First-principles data

## SnC(11-20) surface in P3m1, 7.1 Å slab
LDA results
work function: 4.52 eV

## Janus SnSSe, nanosheet, 1 layer thick
r2SCAN+rVV10 results
remark: doubtful: it includes the strain energy of another functional's geometry
formation energy per atom: -0.44 eV/atom

## oP10-CrB4(010) surface, 10.9 Å slab
r²SCAN results
DOS near EF (about ±0.2 eV): 0.281 states/eV per atom

## NaBiS2(11-20) surface in R-3m, 16.3 Å slab
GGA-PBE results
surface energy γ: 0.42 J/m²

## YScInAlO6 in R3
LDA results
energy of mixing ΔE_mix (reference states: Sc2InAlO6 and Y2InAlO6, both in space group R3): 20.06 meV/atom

## ordered GeS0.5Se0.5 in Pmc21, nanosheet, 1 layer thick
LDA results
ionization potential (IP): 4.88 eV
measured: GeS0.5Se0.5 (alloy, Pnma): ionisation energy 5.6 eV (XPS)

## YAlSi in Cmcm, (110) surface, 11.2 Å film
GGA-PBE results
DOS near EF (about ±0.2 eV): 0.460 states/eV per atom

## ordered In0.5Ga0.5Se in P63mc
PBE+D3(BJ) results
bulk elastic modulus: 29 GPa

## Ag2CuSn in P21/m
SevenNet-0 (machine-learned potential) results
softest optical mode frequency at q = 0 (negative if unstable): 60.27 cm^-1

## W5Mo in Cmmm, (010) surface, 6.8 Å film
EAM (force field) results
surface energy γ: 2.50 J/m²

## AlPO4 in I-4, substitutional Ge on the Al site, 1 of 5 replaced
r2SCANh results
calculated largest Eg near the Fermi energy: 3.679 eV
calculated HOMO-LUMO energy gap ΔEHL: 1.625 eV
M_tot per cell: 1 μB
largest local spin magnetic moment μ_spin: 0.189 μB
measured: undoped AlPO4 (phase not stated): optical gap 8.1 eV

## InAl2As2Sb(010) surface in Imm2, 8.5 Å slab
r2SCAN+D3(BJ) results
conduction band minimum below the vacuum level: 4.10 eV

## Ag3Zn3CdSn in Pmm2, Ga substituting for Sn, 1 in 4
GGA-PBEsol results
remark: doubtful
substitutional energy: -0.07 eV

## CuZnSSe(11-20) surface in P3m1, 3.8 Å slab
GGA-PBE results
⟨dNN⟩: 2.233 angstrom
slab thickness between the outermost nuclei: 2.588 angstrom
shortest interatomic contact: 2.198 angstrom

## Fe2CoCu(110) surface in Pmmm, 4.2 Å slab
GGA-PBEsol results
remark: doubtful: it includes the strain energy of another functional's geometry
surface energy γ: 2.56 J/m²

## ordered Mo0.25W0.75Se0.5Te1.5 in Pmm2
rev-vdW-DF2 results
me*: 0.53 mₑ

## CoFe(001) surface in Imma, 7.9 Å slab
LDA results
net magnetization: 2.18 μB per atom

## ordered Cd0.25Zn0.75S0.5Se0.5 in P3m1, neutral Zn vacancy (next to 4 Se), supercell size: 32 atoms
GGA-PBE results
average outward relaxation of the first-neighbor shell around the defect: -0.091 angstrom
maximum change in position of a host atom: 0.187 angstrom

## Cd2SeTe in P3m1, (11-20) surface, 4.4 Å film
LDA results
remark: doubtful: it includes the strain energy of another functional's geometry
surface energy γ: 0.30 J/m²

## ordered Hf0.5Ti0.5GeSi in F222
PET-MAD-S 1.6 (machine-learned potential) results
mean atomic volume: 15.9 Å^3/atom

## rutile-type ZnF2(001) surface, 7.8 Å slab
SevenNet-0 (machine-learned potential) results
surface energy γ: 0.67 J/m²

## Sc3In2N5 in C2/m
r²SCAN results
calculated E_gap: 2.01 eV

## Hf2PtNiGe2 in R3m
GGA-PBEsol results
Debye temperature (elastic): 318.5 K

## Ti8CN7 in Cmmm, substitutional P on the N site (site 1 of 3), 7.14% P doping
r²SCAN results
cell parameter a: 6.089 angstrom
length of lattice vector b: 12.16 angstrom
lattice constant c: 4.305 angstrom
⟨d⟩ from the doped site to its 6 NNs: 2.303 angstrom
change in average atomic volume: 3.793 %

## ordered Hf0.5Zr0.5PCl in Pm
PBE+D3(BJ) results
cell parameter a: 5.927 angstrom
length of lattice vector b: 3.648 angstrom
lattice constant c: 6.320 angstrom
density ρ: 4.893 g/cm^3
⟨dNN⟩: 2.555 angstrom
lattice parameter β (conventional cell): 90.00 °

## ZrN(10-10) surface in P63/mmc, 11.0 Å slab
LDA results
work function: 3.60 eV
measured: ZrN (Fm-3m): work function 3.9 eV

## Cr2IBr5, sheet
r²SCAN results
remark: doubtful
conduction band minimum below the vacuum level: 4.64 eV

## ordered Mg0.5Zn0.5O in Pmn21
HSE06@PBE results
calculated E_gap: 3.66 eV
measured: Mg0.5Zn0.5O (alloy): band gap 4.5 eV (film, metastable solid solution)

## L12 ScPd3 in Pm-3m, neutral Pd vacancy, supercell size: 32 atoms
GGA-PBEsol results
average outward relaxation of the first-neighbor shell around the defect: -0.033 angstrom
maximum change in position of a host atom: 0.048 angstrom

## GeSi5(11-20) surface in P3m1, H-terminated 7.8 Å slab
GGA-PBEsol results
conduction band minimum below the vacuum level: 3.56 eV

## C in Fd-3m, (110) surface, 8.8 Å film, hydrogen-capped
vdW-DF-cx results
ionization potential (IP): 3.24 eV

## ordered In0.5Ga0.5Se0.75Te0.25 in P3m1, neutral Te vacancy, 32-atom host supercell, chemical potentials taken from the elemental phases
MACE-MPA-0+D3(BJ) (machine-learned potential) results
defect formation enthalpy ΔHf: 1.24 eV